r²SCAN+U run on double perovskite CrFeLa2O6 (space group P21/c) finished: volume = 12 A^3/atom
r²SCAN run on Ni2MgP (space group Cmcm) finished: volume = 13 A^3/atom
r²SCAN run on ZnCoY2 (space group P4/mmm) finished: volume = 21 A^3/atom
r²SCAN run on TaRuSr2O6 (space group Fm-3m) finished: volume = 13 A^3/atom
r²SCAN run on LiInSi (space group F-43m) finished: volume = 20 A^3/atom
r²SCAN+rVV10 run on C5H5NICl (space group P-1) finished: volume = 14 A^3/atom; vs measured: volume 14.42 Å³/atom (295 K, diffraction)
r²SCAN run on NaLaN4H8 (space group Cc) finished: volume = 10 A^3/atom
r²SCAN run on IrCr4W (space group F-43m) finished: volume = 12 A^3/atom
r²SCAN+rVV10 run on Mn3LiS4F2 (space group P-3m1) finished: volume = 16 A^3/atom
r²SCAN run on GaAuTi4C2 (space group P-6m2) finished: volume = 14 A^3/atom
r²SCAN+rVV10 run on Pm2NdCs3S6 (space group C2/m) finished: volume = 31 A^3/atom
r²SCAN run on AgMgSr6 (space group I4/mmm) finished: volume = 44 A^3/atom
r²SCAN run on ReSc2B6 (space group Pbam) finished: volume = 10 A^3/atom
r²SCAN run on Sn2Al3IrY3 (space group P-62m) finished: volume = 22 A^3/atom
r²SCAN+rVV10 run on NdCeGeCl2 (space group P3m1) finished: volume = 29 A^3/atom
r²SCAN run on ordered CaHf0.5Zr0.5As2 (space group P2/m) finished: volume = 23 A^3/atom
r²SCAN run on Ga4Ni4Y3 (space group Immm) finished: volume = 18 A^3/atom
r²SCAN run on Ti4V2Zn3C3 (space group C2/c) finished: volume = 13 A^3/atom
r²SCAN+rVV10 run on C9H4I2OS2 (space group P21/c) finished: volume = 16 A^3/atom
r²SCAN+U run on CuFe5P6O24 (space group R3) finished: volume = 12 A^3/atom
r²SCAN run on ZnAt2O6 (space group P21) finished: volume = 14 A^3/atom
r²SCAN run on GaAuY (space group Imm2) finished: volume = 21 A^3/atom
r²SCAN+rVV10 run on Sr6IrSb2 (space group P-62m) finished: volume = 34 A^3/atom
r²SCAN+rVV10 run on C8H4F3N (space group P21/c) finished: volume = 11 A^3/atom